Calculated properties

HSE06 run on TaIrSn (space group F-43m) finished: calculated band gap = 1.63 eV; vs experimental value: optical gap 2.4 eV (diffuse reflectance)
PET-OMAD-S+D3(BJ) (machine-learned potential) run on RbNa2SbSeS3 (space group Cm) finished: bulk modulus = 22 GPa
PBEsol run on Ba2Ag3Ga (space group Pmm2) finished: elastic Debye temperature = 161.0 K
r2SCAN run on MgAl2Se4 (space group P-42m) finished: lattice constant a = 5.460 Å, lattice constant c = 5.924 Å, density = 3.707 g/cm³, mean distance to the nearest neighbour = 2.432 Å
LAK run on NbVW (space group P3m1) finished: volume = 16.4 Å³/atom
RPA@r2SCAN run on CaCdSn (space group P63mc) (remark: doubtful: it includes the strain energy of another functional's geometry) finished: energy of formation = -0.53 eV/atom
mBEEF run on MgCu2Sn (space group Fm-3m) finished: volume = 15.7 Å³/atom
AK13 run on RbCuSe (space group I4/mmm) (remark: doubtful) finished: hole mass (harmonic mean over directions) = 6.608 m_e
r2SCAN-L run on CaZrBi2 (space group R-3m) (remark: doubtful: it includes the strain energy of another functional's geometry) finished: energy of formation = -0.64 eV/atom
PBEsol run on Sr3Lu4O9 (space group R3) finished: static permittivity = 17.0
rev-vdW-DF2 run on MoW3Te8 (space group P-6m2) finished: energy of formation = -0.06 eV/atom
HSE06 run on Ga3BN2P2 (space group P-4m2) (remark: without LO-TO splitting) finished: top optical phonon = 738 cm-1